{"formula": "Ag₂MgHgAs₂S₆", "sg": "No. 1", "case": "[100] axis strained by +1.5%, remaining dimensions unchanged", "xc": "mBJ", "calculated smallest direct gap [eV]": 2.218}
{"formula": "NaBiS2", "sg": "R-3m", "case": "+2% uniaxial strain along [11-20]", "xc": "HSE03", "calculated smallest direct gap [eV]": 2.068, "measured": "NaBiS2 (alloy, Fm-3m): band gap = 1.4 eV (nanostructure, optical absorption)"}
{"formula": "ScGeBi₃Se₇", "sg": "No. 156", "xc": "HSEsol", "calculated smallest direct gap [eV]": 1.065}
{"formula": "Sn₃CdO₄", "sg": "No. 8", "xc": "PBE0@PBE", "calculated smallest direct gap [eV]": 2.268}